1. delafossite CuGaO2 (R-3m), at 10 GPa: PBEsol+D3 atomic volume 10.3 A^3/atom [measured: CuGaO2 (R-3m) at ambient pressure: volume = 11.32 Å³/atom (diffraction)]
2. Ni7Mn (Fm-3m), -2.25% isotropic strain within the (001) plane: MACE-MPA-0 (machine-learned potential) atomic volume 10.9 A^3/atom
3. LiGeNO (R3m): PBEsol atomic volume 10.7 A^3/atom
4. TlRbCs2Cl4 (I4/mmm), -2% [001] uniaxial strain: HSE06 atomic volume 39.3 A^3/atom
5. Ga2Al2BP5 (R3m): HSE06 atomic volume 18.7 A^3/atom
6. W3MoN4 (Amm2): r2SCAN atomic volume 10.2 A^3/atom
7. Al4Ga2AsSb5 (P3m1): BLYP atomic volume 30.6 A^3/atom
8. Hg2OS (Cm): SevenNet-l3i5 (machine-learned potential) atomic volume 22.5 A^3/atom
9. AuNa2H5 (I4mm): PET-OMat-S (machine-learned potential) atomic volume 12.7 A^3/atom
10. SnInI2Br (Cm): PET-MAD-S 1.6 (machine-learned potential) atomic volume 41.0 A^3/atom
11. SnCdCu2Te4 (I-42m), +1.6% [001] uniaxial strain: revPBE0 atomic volume 31.2 A^3/atom
12. Pt2PdSb2 (R-3m), -2% [1-100] uniaxial strain: PET-OMat-S (machine-learned potential) atomic volume 20.4 A^3/atom
13. RhLaP (I41md), -2.4% [110] uniaxial strain: r2SCAN+rVV10 atomic volume 20.2 A^3/atom
14. GaCdPdBa (R3m), +1% [0001] uniaxial strain: optB86b-vdW atomic volume 26.1 A^3/atom
15. CaO2 (Immm): r2SCAN atomic volume 12.7 A^3/atom
16. Zr3MgN (Pmmm), -1.2% isotropic strain within the (100) plane: PET-OMAD-S (machine-learned potential) atomic volume 18.1 A^3/atom
17. LaIr2Zn2 (I4/mmm): r2SCAN atomic volume 18.5 A^3/atom
18. Pb3Mg2S5 (R-3m), -1% [1-100] uniaxial strain: PBEsol atomic volume 22.3 A^3/atom
19. RbK3Cu4O4 (Imm2): r2SCAN atomic volume 21.9 A^3/atom
20. Hg4Cd2STe5 (P3m1): SOGGA atomic volume 32.4 A^3/atom
21. ZrTiPd2Cu2In2 (P-4m2): HSE03+SOC atomic volume 16.5 A^3/atom
22. Ti2Si3C5 (P3m1): r2SCAN atomic volume 11.4 A^3/atom
23. Pt2ZrS2Se4 (P3m1): SCAN+rVV10 atomic volume 21.6 A^3/atom
24. In3Al2AsSb4 (R3m), at 2 GPa: LDA atomic volume 29.2 A^3/atom
25. Ca4TaNbP6 (C2): optB88-vdW atomic volume 26.0 A^3/atom
26. TaCs3S2Se2 (Fmm2), -1% isotropic strain within the (001) plane: PBEsol atomic volume 37.0 A^3/atom
27. B2 RhAl (Pm-3m), -2% biaxial strain in the (111) plane: HSE06 atomic volume 12.8 A^3/atom
28. LiRb5O6 (Imm2): r2SCAN atomic volume 20.9 A^3/atom
29. Al3GaN2As2 (Amm2): vdW-DF2 atomic volume 17.2 A^3/atom
30. AlGaAsSb (Pmm2): LDA atomic volume 25.1 A^3/atom
31. BiTlAu2Cl6 (R-3): PBEsol atomic volume 30.5 A^3/atom
32. Rb2TeO4 (I-42m): LDA atomic volume 27.3 A^3/atom